Calculated properties

compound & space group & case & functional & remark & VBM depth below vacuum [eV] & experiment \\
\hline
Hg1 Na4 P2 & R$\bar{3}$m & (11$\bar{2}$0)-oriented surface, 12.4 Å thick & optB88-vdW & - & 3.8 & - \\
Br2 Cl4 Cs2 Te1 & I4/mmm & (100)-oriented surface, 11.3 Å thick & PBEsol+D3(BJ) & - & 6.3 & - \\
Hg1 Te3 Zn2 & Imm2 & (010)-oriented surface, 19.7 Å thick & vdW-DF3-opt2 & - & 5.1 & - \\
H6 K1 Rh1 Sr1 & F$\bar{4}$3m & (110)-oriented surface, 10.8 Å thick & PBEsol & - & 5.0 & - \\
Hg2 S2 Te3 Zn3 & Imm2 & (100)-oriented surface, 8.4 Å thick & HSE06 & - & 5.5 & - \\
PbZrO3 & P21/c & (100) surface, 13.9 Å film & HSE06 & - & 5.8 & - \\
CsTbS2 & R-3m & (11-20) surface, 4.1 Å film & HSE06 & - & 5.6 & - \\
Cd1 O3 Sn1 & R3c & (11$\bar{2}$0)-oriented surface, 11.1 Å thick & GAM & - & 6.4 & - \\
As2 Ba1 Mg1 Sr1 & Cmc2$_{1}$ & (100)-oriented surface, 6.8 Å thick & HLE16 & - & 3.8 & - \\
Pb2Cd2SnSe5 & R-3m & (11-20) surface, 8.4 Å film & SCAN & - & 4.8 & - \\
InGa4AlSb6 & Cm & (010) surface, 13.1 Å film & r2SCAN+D4 & - & 4.9 & - \\
Ag1 Sc1 Se2 & P2$_{1}$2$_{1}$2$_{1}$ & (100)-oriented surface, 6.0 Å thick & HISS+SOC & - & 6.1 & - \\
Cd3 Mg2 S2 Se3 & Cm & (010)-oriented surface, 6.3 Å thick & r2SCAN & - & 6.2 & - \\
As2 Ca2 Cd1 & Cmc2$_{1}$ & (110)-oriented surface, 12.4 Å thick & GAM & - & 3.2 & - \\
ordered Sr$_{0.75}$Ca$_{0.25}$S & P4/mmm & (110)-oriented surface, 5.9 Å thick & PBEsol & - & 4.6 & - \\
Bi2 Sb1 Sc1 Te6 & Pm & two-dimensional structure, 1L nanosheet & rVV10 & doubtful & 5.5 & - \\
Mg2 Si1 & Pnma & (001)-oriented surface, 4.0 Å thick & HISS & - & 3.2 & - \\
Hg1 P2 & P4$_{3}$2$_{1}$2 & (001)-oriented surface, 4.9 Å thick & PBEsol & - & 4.8 & - \\
Cs1 I1 O6 Ti1 & P312 & (11$\bar{2}$0)-oriented surface, 7.8 Å thick & r2SCAN & - & 7.7 & - \\
Ba3In2O4S2 & I4/mmm & (101) surface, 4.2 Å film & r2SCAN+D3(BJ)-ATM & - & 5.0 & - \\
As1 Ga1 In4 Sb4 & I$\bar{4}$m2 & (100)-oriented surface, 4.5 Å thick & vdW-DF-cx & - & 4.7 & - \\
Au1 Ga1 S2 & Cc & (010)-oriented surface, 4.2 Å thick & EV93 & - & 5.2 & - \\
Cu2 S3 Sn1 & Fdd2 & (010)-oriented surface, 17.1 Å thick & HISS & - & 5.9 & Cu2 S3 Sn1 (Cc): ionisation energy 5.18 eV (powder, photoemission yield spectroscopy) \\
H1 Li1 Te1 & Pmc2$_{1}$ & (110)-oriented surface, 11.2 Å thick & r2SCAN+D4 & - & 5.2 & - \\
K1 Li1 S1 & - & (100) surface slab, approximately 13 Å thick, with Cs on the outermost K sites & LDA & - & 3.4 & - \\
S4 Sn1 Te1 & - & two-dimensional structure & HLE16 & - & 7.7 & - \\
Na2 O4 P1 Tl1 & I$\bar{4}$2m & (100)-oriented surface, 5.6 Å thick & r2SCAN & - & 5.6 & - \\
RhAsTe & P21/c & (010) surface, 6.2 Å film & HSE06 & doubtful: this k-mesh is coarse for a metal & 4.9 & - \\
ordered MgSe$_{0.5}$Te$_{0.5}$ & R$\bar{3}$m & (11$\bar{2}$0)-oriented surface, 6.0 Å thick & TASK & - & 4.5 & - \\
Ru1 Se2 & C2/m & two-dimensional structure, 2 layers thick & HSE06+D3 & - & 5.5 & - \\
Ir1 P1 Te1 & P2$_{1}$3 & (001)-oriented surface, 12.0 Å thick & r2SCAN & - & 5.1 & - \\
As2 Mn2 O7 & C2/m & (110)-oriented surface, 5.2 Å thick & LDA & not the ground state & 5.9 & - \\